First-principles data

1. Pb6Se5Te [P3m1, trigonal]: GGA-PBE harmonic average of the effective mass of holes over crystal directions 0.345 mₑ, elastic tensor component C11 42.99 GPa, elastic tensor component C12 43.98 GPa, elastic tensor component C13 11.76 GPa, elastic tensor component C33 93.29 GPa
2. VS2O6 [P21/c, monoclinic]: r²SCAN magnetic moment 0.11 μB/atom
3. h-scandium(III) nitride [P63/mmc, hexagonal]: revPBE+D3(BJ)-ATM cell volume per atom 13.2 Å³/atom [observed: ScN (Fm-3m): volume 10.94 Å³/atom (diffraction)]
4. hcp cobalt metal [P63/mmc, hexagonal]: TPSS electronic DOS in a window of about ±0.2 eV centered on the Fermi energy 0.869 states/eV per atom, spin polarization around the Fermi energy -67.47 %, maximum local spin moment 1.750 Bohr magnetons [observed: ordered moment 1.72 μB (for Co, 0 K, neutron diffraction)]
5. MgNi2Ga [Fm-3m, cubic]: GGA-PBEsol cell volume per atom 12.5 Å³/atom
6. PbCdSSe [P4/mmm]: GGA-PBEsol lowest Γ-point phonon frequency excluding acoustic modes (imaginary reported as negative) -55.33 cm⁻¹
7. ordered Ge2.5Si0.5N4 [I-4, tetragonal]: PBE0 calculated band gap 4.09 eV
8. MnFe [P4/mmm], -1.5% biaxial strain in the (100) plane: GGA-PBEsol (remark: doubtful) electronic DOS in a window of about ±0.2 eV centered on the Fermi energy 1.465 states/eV per atom, average Fermi velocity 3.266 10⁵ m/s, ΔE vs. the undeformed cell 9.955 meV atom⁻¹, ⟨σ_∥⟩ (tension positive) -10.73 GPa
9. CuAu-ordered Ga0.5In0.5P, biaxially strained by +1.6% in the (001) plane: GGA-PBEsol (remark: doubtful) orientationally averaged electronic relative permittivity ε_r,∞ 11.62
10. CaSn3O4, sheet: GGA-PBE (remark: doubtful) CBM depth below vacuum 3.25 eV
11. Cu2CdSnO4 [P-3m1, trigonal]: MACE-MPA-0 (machine-learned potential) (remark: doubtful: it includes the strain energy of another functional's geometry) formation enthalpy -0.83 eV per atom
12. BaAl2HfO6 [P4/mmm, tetragonal], external pressure of 5 GPa: r²SCAN ΔV/V -2.267 %
13. 4H-carbon: LDA bulk modulus B 464 GPa [observed: C (cubic, Fd-3m): bulk modulus 442 GPa (298 K)]
14. spinel Y2CdS4 [Fd-3m], -3% biaxial strain in the (001) plane: GGA-PBEsol electron effective mass 0.22 mₑ
15. Ca3CdF8 [Cmmm], -1% uniaxial strain along [001]: GGA-PBE ΔE vs. the undeformed cell 0.449 meV atom⁻¹, applied uniaxial stress (σ > 0 for tension) -0.832 GPa
16. Al6N3P2As [P3m1, trigonal]: GGA-PBEsol electronic DOS in a window of about ±0.4 eV centered on the Fermi energy 0.077 states/eV per atom
17. CoSi2 (cobalt disilicide) [I4/mmm, tetragonal]: GGA-PBEsol electronic DOS in a window of about ±0.2 eV centered on the Fermi energy 0.348 states/eV per atom, average Fermi velocity 5.896 10⁵ m/s, energy relative to the Cmce phase 336.4 meV atom⁻¹
18. ordered Sn0.75Ge0.25O2 [Immm, orthorhombic], sheared by +0.75% between the [010] and [100] axes: GGA-PBE average nearest-neighbor distance 1.989 Å, shortest center-to-vertex distance in the O coordination polyhedron 1.936 Å, distance from O to its farthest first-shell neighbor 2.103 Å
19. VNb2TaO8 [Pm, monoclinic], sheared by +6.75% between the [010] and [100] axes: GGA-PBEsol electronic DOS in a window of about ±0.4 eV centered on the Fermi energy 0.479 states/eV per atom, spin polarization around the Fermi energy 33.20 %, maximum local spin moment 1.768 Bohr magnetons, ΔE vs. the undeformed cell 14.88 meV atom⁻¹, shear stress τ 6.184 GPa
20. ordered In0.5Ga0.5N [P3m1, trigonal], lattice fixed to that of InAlN2: GW (G0W0 from PBE) calculated direct band gap 0.742 eV [observed: In0.5Ga0.5N (alloy, wurtzite, P63mc): band gap 1.75 eV (film, 295 K, optical absorption)]
21. FePtSi4 [R-3m, rhombohedral]: GGA-PBE cell volume per atom 14.5 Å³/atom
22. SrAl3Ga [Cmme, orthorhombic]: r²SCAN (remark: doubtful: it includes the strain energy of another functional's geometry) energy relative to the ordered I-4m2 structure -3.378 meV atom⁻¹
23. rhombohedral silver tantalate [R3c, rhombohedral]: GGA-PBEsol cell volume per atom 12.0 Å³/atom [observed: volume 12.10 Å³/atom (diffraction)]
24. In7As3PSb3 [P1, triclinic]: PET-OMat-S+D3(BJ) (machine-learned potential) θ_D^el 216.3 K
25. InAl5 [P2/m, monoclinic]: GGA-PBE cell volume per atom 18.4 Å³/atom
26. ScInGa2O6 [P-3m1, trigonal], -3% equibiaxial strain in (10-10), other strain components zero: GGA-PBEsol average nearest-neighbor distance 1.936 Å, shortest center-to-vertex distance in the In coordination polyhedron 2.141 Å, distance from In to its farthest first-shell neighbor 2.158 Å
27. Co3GeSnS2 [R-3m, rhombohedral]: HSEsol calculated band gap 0.00 eV
28. BaCd2Sb2 [P-3m1, trigonal]: PET-OMAD-S (machine-learned potential) elastic tensor component C44 7.19 GPa, polycrystalline Poisson's ratio ν (Hill average) 0.350, aggregate compressional wave velocity V_P 2.993 km s⁻¹, polycrystalline transverse sound velocity 1.437 km s⁻¹, θ_D^el 152.5 K
29. GeSi9 [Cm], +2% uniaxial strain along [010]: HSE06@PBE calculated band gap 0.90 eV
30. TaWZr2Si4 [Pmmm, orthorhombic], external pressure of 2.5 GPa: LAK electronic DOS in a window of about ±0.2 eV centered on the Fermi energy 0.507 states/eV per atom
31. La2CoSiO6 [P4/mmm, tetragonal], lattice fixed to that of La2CoTiO6: GGA-PBEsol (remark: doubtful) magnetic moment 0.17 μB/atom
32. ordered In0.25Sc0.5Al0.25N [P-4m2, tetragonal]: GW (G0W0 from PBE) calculated direct band gap 2.735 eV